{"compound": "Ce1 Cs2 O3", "space_group": "Cmc2_1", "method": "r²SCAN", "compression modulus [GPa]": 37}
{"compound": "Ag2 As6 Si3 Sn2", "space_group": "I-42m", "method": "r²SCAN", "compression modulus [GPa]": 53}
{"compound": "Al2 C2 Sm1", "space_group": "Pnma", "method": "r²SCAN", "compression modulus [GPa]": 149}
{"compound": "Be1 O1", "space_group": "Pnma", "observed": "Be1 O1 (P63mc): bulk modulus = 224.4 GPa", "method": "r²SCAN+rVV10", "compression modulus [GPa]": 206}
{"compound": "TiFe2BeSi2", "space_group": "C2/m", "method": "r²SCAN", "compression modulus [GPa]": 147}
{"compound": "Au4 Mn3 O8", "space_group": "P4_12_12", "method": "r²SCAN+U", "compression modulus [GPa]": 115}
{"compound": "NbSiTe", "space_group": "P4/nmm", "method": "r²SCAN+D4", "compression modulus [GPa]": 54}
{"compound": "Sc2Ti3B10", "space_group": "P6/mmm", "method": "r²SCAN", "compression modulus [GPa]": 232}
{"compound": "Be2 Ni3 Si2", "space_group": "R-3m", "method": "r²SCAN", "compression modulus [GPa]": 184}
{"compound": "Ge7 Mn6 O30 Ti5", "space_group": "P-1", "method": "r²SCAN+U", "compression modulus [GPa]": 132}
{"compound": "Al3 C2 O5 Sc3", "space_group": "P6_3/mmc", "method": "r²SCAN+rVV10", "compression modulus [GPa]": 197}
{"compound": "N1 O5 Zr4", "space_group": "P-42m", "method": "r²SCAN", "compression modulus [GPa]": 248}
{"compound": "MgSn4Te5", "space_group": "I4/m", "method": "r²SCAN+rVV10", "compression modulus [GPa]": 46}
{"compound": "MgNbB4", "space_group": "P6/mmm", "method": "r²SCAN", "compression modulus [GPa]": 204}
{"compound": "Ba1 La2 S5 Zn1", "space_group": "I4/mcm", "method": "GGA-PBEsol", "compression modulus [GPa]": 64}
{"compound": "Al1 In4 N5", "space_group": "Cmc2_1", "method": "r²SCAN+rVV10", "compression modulus [GPa]": 156}
{"compound": "CdAl2SiN4", "space_group": "Pmn21", "method": "r²SCAN+rVV10", "compression modulus [GPa]": 203}
{"compound": "C6 Ta5 Ti1", "space_group": "C2/m", "method": "r²SCAN", "compression modulus [GPa]": 327}
{"compound": "Ga4 Sb4 Te1 Zn1", "space_group": "P1", "method": "r²SCAN+rVV10", "compression modulus [GPa]": 54}
{"compound": "O8 Sr3 Ti3", "space_group": "Pmma", "method": "r²SCAN", "compression modulus [GPa]": 167}
{"compound": "Cl6 K1 Na1 Sn2", "space_group": "R3", "method": "r²SCAN+rVV10", "compression modulus [GPa]": 11}
{"compound": "Hf1 O3 Sn1", "space_group": "R3m", "method": "r²SCAN+rVV10", "compression modulus [GPa]": 134}
{"compound": "half-Heusler LuNiBi", "space_group": "F-43m", "method": "r²SCAN", "compression modulus [GPa]": 93}
{"compound": "Mo1 Na1 O2", "space_group": "P-1", "method": "r²SCAN", "compression modulus [GPa]": 162}